{"formula": "Rb2SrCd2S4", "sg": "#12", "xc": "HSE06", "calculated smallest direct gap [eV]": 2.776}
{"formula": "Hf3Zn", "sg": "#221", "xc": "PBEsol", "lowest optical phonon at the zone centre (negative if imaginary) [cm⁻¹]": 122.2}
{"formula": "TaRh2Ga", "sg": "P4/mmm", "xc": "r²SCAN", "resistivity times mean free path, ρλ (in the basal plane) [10⁻¹⁶ Ω m²]": 8.825, "resistivity times mean free path, ρλ (along c) [10⁻¹⁶ Ω m²]": 10.87}
{"formula": "platinum manganese", "sg": "#51", "xc": "r²SCAN", "volume [Å³ per atom]": 15.0, "observed": "MnPt (P4/mmm): volume = 14.66 Å³/atom (diffraction)"}
{"formula": "silica", "sg": "#182", "case": "under uniaxial strain of +2.4% in the [0001] direction", "xc": "Vashishta (force field)", "remark": "without LO-TO splitting", "highest zone-center phonon [cm⁻¹]": 572, "observed": "unstrained SiO2 (P42/mnm): highest zone-centre phonon = 966.2 cm⁻¹ (Raman)"}
{"formula": "SbNO", "sg": "#9", "xc": "PBEsol", "volume [Å³ per atom]": 20.1}
{"formula": "TiNi2Cu", "sg": "#119", "xc": "SevenNet-l3i5 (machine-learned potential)", "bulk modulus [GPa]": 173}
{"formula": "Ti2TaW3", "sg": "#65", "xc": "TM", "density of states within about 0.2 eV of the Fermi level [states/eV per atom]": 1.305}
{"formula": "D03 Cu3Al", "case": "under biaxial strain of +2% in the (111) plane, other dimensions fixed", "xc": "PBEsol", "density of states within about 0.2 eV of the Fermi level [states/eV per atom]": 0.273, "mean Fermi velocity [10⁵ m/s]": 11.61, "energy relative to the unstrained cell [meV/atom]": 10.76, "mean in-plane stress, positive in tension [GPa]": 6.896}
{"formula": "Pb4Si3C", "sg": "#156", "xc": "HSE06", "calculated band gap [eV]": 0.00}
{"formula": "LuAuO", "sg": "#129", "xc": "SevenNet-l3i5+D3(BJ) (machine-learned potential)", "shear modulus (Hill average) [GPa]": 22.11, "Young's modulus (Hill average) [GPa]": 61.79, "elastic constant C11 [GPa]": 150.0, "elastic constant C12 [GPa]": 94.93, "elastic constant C13 [GPa]": 80.33, "elastic constant C33 [GPa]": 110.7}
{"formula": "Al4NPAs2", "sg": "#111", "xc": "PET-MAD-S 1.6 (machine-learned potential)", "volume [Å³ per atom]": 18.4}
{"formula": "CuSi", "sg": "#71", "case": "external pressure of 10 GPa", "xc": "PBEsol", "lowest optical phonon at the zone centre (negative if imaginary) [cm⁻¹]": 100.9}
{"formula": "Sr2Mn2OTe2F2", "sg": "#139", "case": "under uniaxial strain of -0.5% in the [110] direction", "xc": "sX-LDA", "magnetic moment [μB per atom]": 0.00}
{"formula": "In3AlPAs3", "sg": "Cm", "xc": "r²SCAN", "calculated smallest direct gap [eV]": 0.765}
{"formula": "Ti4PtLi", "sg": "#123", "xc": "BEEF-vdW", "volume [Å³ per atom]": 16.8}
{"formula": "scheelite-type CaMoO4", "sg": "I41/a", "xc": "r²SCAN", "lowest optical phonon at the zone centre (negative if imaginary) [cm⁻¹]": 113.4, "mean electronic relative permittivity": 3.746, "long-wavelength refractive index (mean over directions)": 1.935, "birefringence (extraordinary less ordinary index)": 0.003, "observed": "refractive index = 1.97 (powellite, at 589 nm, single listed index), size of the birefringence = 0.011 (powellite, at 589 nm)"}
{"formula": "211 MAX phase Ta2AlC", "case": "under biaxial strain of -3% in the (11-20) plane, other dimensions fixed", "xc": "PET-MAD-S 1.6 (machine-learned potential)", "lowest optical phonon at the zone centre (negative if imaginary) [cm⁻¹]": 67.41}
{"formula": "ZrHf2Mo", "sg": "#123", "xc": "PBEsol", "resistivity times mean free path, ρλ (mean over directions) [10⁻¹⁶ Ω m²]": 6.523, "resistivity times mean free path, ρλ (in the basal plane) [10⁻¹⁶ Ω m²]": 5.342, "resistivity times mean free path, ρλ (along c) [10⁻¹⁶ Ω m²]": 11.69, "Poisson's ratio (Hill average)": 0.360, "longitudinal speed of sound in a polycrystal [km/s]": 3.896, "transverse speed of sound in a polycrystal [km/s]": 1.822}
{"formula": "strontium thioaluminate", "sg": "#97", "xc": "PBEsol", "long-wavelength refractive index (mean over directions)": 2.202, "birefringence (extraordinary less ordinary index)": 0.122}
{"formula": "LaYSc2Ge2O10", "sg": "#5", "xc": "PBEsol", "mean electronic relative permittivity": 4.188, "long-wavelength refractive index (mean over directions)": 2.046}
{"formula": "BaCaPH", "sg": "#186", "xc": "LDA+SOC", "calculated band gap [eV]": 1.61}
{"formula": "YNi4Ge", "sg": "#65", "xc": "BLYP", "density of states within about 0.4 eV of the Fermi level [states/eV per atom]": 0.657}
{"formula": "indium tantalate", "sg": "#216", "xc": "DSH", "calculated band gap [eV]": 8.90}
{"formula": "Mg2Cd3S3Se2", "sg": "R3m", "case": "+3% biaxial strain in the (0001) plane", "xc": "PBEsol", "remark": "without LO-TO splitting", "highest zone-center phonon [cm⁻¹]": 346}
{"formula": "AgNa2BiBr6", "sg": "#146", "xc": "PET-MAD-S 1.6 (machine-learned potential)", "remark": "without LO-TO splitting", "highest zone-center phonon [cm⁻¹]": 161}
{"formula": "ZrRhSb", "sg": "#216", "case": "ε_biax = +0.5% in the (110) plane", "xc": "HSE06", "calculated band gap [eV]": 1.50}
{"formula": "GaSbSe4", "sg": "#112", "case": "at the lattice parameters of GaPSe4", "xc": "HSE06+D3", "calculated smallest direct gap [eV]": 2.060}
{"formula": "SrPtH2", "sg": "#166", "case": "at the lattice parameters of BaPtH2", "xc": "LDA", "calculated smallest direct gap [eV]": 1.236}
{"formula": "Na2InYIBr5", "sg": "#1", "xc": "PBEsol", "static dielectric constant": 9.9}
{"formula": "ZnPd2In", "sg": "P4/mmm", "xc": "LDA", "lowest optical phonon at the zone centre (negative if imaginary) [cm⁻¹]": 120.0}
{"formula": "Pb2Zn2BiSbF2", "sg": "#99", "xc": "PBEsol", "remark": "without LO-TO splitting", "highest zone-center phonon [cm⁻¹]": 206}